{"compound": "In2Ga3As5", "space_group": "Cm", "system": "(010) surface, 6.2 Å film", "method": "GGA-PBEsol", "E_vac − E_CBM [eV]": 4.74}
{"compound": "FeRuV2(1 1 0) surface", "space_group": "No. 123", "system": "6.2 Å thick layer", "method": "GGA-PBEsol", "surface formation energy [J m⁻²]": 2.74}
{"compound": "GeSb2Te4", "space_group": "No. 160", "system": "nanosheet, 2 ML", "method": "HSE", "remark": "doubtful", "IP [eV]": 4.18}
{"compound": "AlGaInAs3", "system": "thin film exposing the (10-10) face, ca. 7 Å thick, in the ordered crystal's own setting, outermost As sites occupied by Sb", "method": "GGA-PBEsol", "IP [eV]": 4.06}
{"compound": "ordered SnSe0.5S1.5", "system": "neutral missing Se atom in a sheet, 36-atom simulation cell", "method": "GGA-PBE", "remark": "doubtful: the cell's symmetry or starting geometry may have kept it from a lower structure", "M_tot per cell [Bohr magnetons]": 0.457, "maximum atom-resolved spin moment [Bohr magnetons]": 0.021}
{"compound": "sillimanite (Al2SiO5)", "system": "neutral missing O atom (next to 1 Si), 32-atom simulation cell", "method": "HSE06@PBE", "calculated largest E_g near the Fermi energy [eV]": 4.961, "calculated ε(lowest unoccupied) − ε(highest occupied) [eV]": 4.961, "lab value": "undoped Al2SiO5 (Pnma): band gap = 9.1 eV (single crystal, XPS valence edge plus core-level electron energy loss onset)"}
{"compound": "YN", "system": "(001) film, about 12 Å thick, with La for the outermost Y", "method": "GGA-PBE", "E_vac − E_CBM [eV]": 1.77}
{"compound": "rock-salt SrTe", "method": "r2SCAN0", "calculated energy gap [eV]": 3.34, "lab value": "smallest direct gap = 3.6 eV (optical spectroscopy)"}